BaPtGe (P213) was studied in r²SCAN, where its magnetic moment per atom equals 0.00 Bohr magnetons per atom.
Within phonons at Γ and the response to a field (r2SCAN+rVV10), SrPb$_4$Se$_5$ (R-3m) is found to have a zero-frequency dielectric constant ε(0) given to AMSET of 81.6 and a ħω_po of 19 meV.
Within phonons alone in r2SCAN, at 300 K, Li$_2$ZnGa (F-43m) (spin-orbit: if heavy) is found to have a phonon-limited electrical resistivity at 300 K of 7.06 μΩ-cm and a r2SCAN electron mean free path at 300 K, including any spin-orbit correction of 15.4 nm.
AlSi$_2$As (P3m1) was studied in r²SCAN, where its E$_f$ equals -0.28 eV per atom.
AgHg$_2$GaSe$_4$ (I-42m) was studied in HSE06+D3, where its calculated band-gap energy equals 0.65 eV.
GeAs$_2$S (Pmn2$_1$) was studied in r2SCAN+rVV10, where its density equals 4.72 g cm⁻³, its decomposition energy ΔE$_d$ (compound minus competing phases) equals 53 meV atom⁻¹ and its cohesive energy per atom equals 3.45 eV per atom.
gallium borate (GaBO$_3$) (Cmcm) was studied in r²SCAN, where its atomic volume equals 9.0 Å3/atom. As measured, GaBO3 (R-3c) has a volume of 8.53 Å³/atom (100 K, diffraction).
Within phonons alone in r2SCAN, at 300 K, Sc$_2$BiSe (P6$_3$/mmc) is found to have a r2SCAN electron mean free path at 300 K of 3.9 nm.
Within r2SCAN+U, Ni$_5$SiO$_8$ (C2/m) is found to have an E$_f$ of -1.48 eV per atom.
ZnTeO$_4$ (Cmmm) was studied in r²SCAN, where its decomposition energy ΔE$_d$ (compound minus competing phases) equals 26 meV atom⁻¹.
MgHg$_6$ (R-3) was studied in r²SCAN, where its E$_f$ equals -0.04 eV per atom.
the (0001) O1-nickel dioxide surface (P-3m1) (treated as non-magnetic) was studied in r2SCAN+U+rVV10, where its ionisation energy equals 8.77 eV.